First-principles data

In the lab, Ga2O3 (C2/m) shows a band gap of 4.6 eV (β). According to PBE+D3, beta-Ga2O3 (C2/m) has a calculated band gap of 2.2 eV.
When W0.5Mo0.5Se2 (monolayer, P63/mmc) is measured, the optical gap is 1.57 eV (monolayer, 300 K, photoluminescence). At the HSE06@PBE level, a nanosheet of ordered W0.5Mo0.5Se2 (C2/m) (1 ML) shows a calculated band gap of 2.1 eV.
At the PBE0@PBE level, a (11-20)-oriented film of ordered AlP0.25As0.5Sb0.25 (ca. 8 Å thick, in the ordered crystal's own setting, outermost Sb sites occupied by N) shows a calculated band gap of 2.6 eV.
According to PBE, the (111) surface of vacancy-ordered double perovskite Cs2MoCl6 (Fm-3m) (18.4 Å film) has a calculated band gap of 0.0 eV.
According to vdW-DF-cx, a (010)-oriented NiPtZr2 surface (Amm2) (t_film = 5.1 Å) has a calculated band gap of 0.0 eV.
At the PBEsol level, a (101)-oriented L10 FeNi surface (t_film = 6.2 Å) shows a calculated band gap of 0.0 eV.
At the WC level, a (100)-oriented D022 Ga3Nb surface (t_film = 7.7 Å) shows a calculated band gap of 0.0 eV.
As measured, bulk HgS (P3221) has a band gap of 2.0 eV. According to HSE06, the (10-10) surface of cinnabar (HgS) (t_film = 8.3 Å) has a calculated band gap of 2.0 eV.
According to PBE0@PBE, ordered CdSe0.5Te0.5 (P3m1) has a calculated band gap of 1.7 eV.
According to PBE, a (010)-oriented film of CaF2 (approximately 8 Å thick, with Cl on the outermost F sites) has a calculated band gap of 3.5 eV.
In the lab, bulk In0.5Ga0.25Al0.25P (alloy, F-43m) shows a band gap of 2.25 eV (disordered alloy, at direct-indirect crossover composition). According to HSE06@PBE, a (010)-oriented ordered In0.5Ga0.25Al0.25P surface (Cm) (t_film = 6.0 Å) has a calculated band gap of 1.8 eV.
At the PBE level, a (11-20)-oriented alpha-AlLiO2 surface (R-3m) (t_film = 5.6 Å) shows a calculated band gap of 3.5 eV.